First-principles data

Ba2GeP2(011) surface (P21/c, #14) by r2SCAN+rVV10 → surface energy γ 0.70 J m⁻²
Ga5S21Y9 (R3, #146) by HSE06 hybrid DFT → net spin moment 0.00 μ_B/atom
aluminum monotelluride (AlTe) (P-6m2, #187) by r2SCAN meta-GGA → volume 32.7 Å3/atom
LiNbO3-type zinc metastannate(01-15) surface (R3c, #161) by DFT (PBEsol) (remark: may be polar) → surface energy γ 1.49 J m⁻²
HgPdSr2 (Fm-3m, #225) by r2SCAN+rVV10 → bulk modulus B 42 GPa
Al6Ba2O11 (Pnnm, #58) by PBE0 → calculated minimum direct energy gap 6.76 eV, calculated band gap in the presence of spin-orbit coupling 6.75 eV, density 4.29 g/cm³, formation energy with respect to competing phases -3 meV per atom
hafnium silicate (HfSiO4) (I41/amd, #141) by r2SCAN meta-GGA → a-axis lattice thermal conductivity at 300 K (r2SCAN, phonon BTE) 19.34 W m-1 K-1, lattice contribution to the thermal conductivity along b at 300 K (Boltzmann transport, r2SCAN meta-GGA) 19.34 W m-1 K-1, κph ∥ c (300 K, BTE, r2SCAN) 22.25 W m-1 K-1, phonon mean free path at 50% cumulative lattice thermal conductivity at 300 K (BTE, r2SCAN) 88.9 nm, isotopically pure average lattice thermal conductivity at 300 K (r2SCAN, BTE) 20.45 W m-1 K-1, four-phonon scattering fraction for heat-carrying modes at 300 K from the Boltzmann transport equation with r2SCAN 3.2 % [measured: thermal conductivity 13.3 W/(m K) (polycrystal, 97.6% dense, 303 K, laser flash and hot disk), thermal conductivity 11 W/(m K) (polycrystal, 295 K)]
K2NiF4-type Ba2O4Zr by derived from AMSET without the carriers' screening of phonons (r2SCAN's bands fitted to HSE06's, with spin-orbit coupling), and from the phonons' Boltzmann equation (r2SCAN) → maximum n-type thermoelectric figure of merit at 900 K (κL scaled from 300 K) 0.23
iron distannide (FeSn2) (I4/mcm, #140), (110)-oriented surface by r2SCAN meta-GGA → surface energy γ 0.78 J m⁻²
Heusler Fe2GeMn by r2SCAN meta-GGA → net spin moment 0.00 μ_B/atom [measured: Fe2GeMn (hexagonal DO19, P63/mmc): saturation moment per atom 1.212 μB (5 K, vibrating sample magnetometry)]
Bi2K4Zn (C2221, #20) by HSE06 hybrid DFT → calculated energy band gap 0.91 eV
Ca3Li4P4 (Immm, #71) by strained cells' stresses (r2SCAN) → P-wave modulus (AMSET input) 115 GPa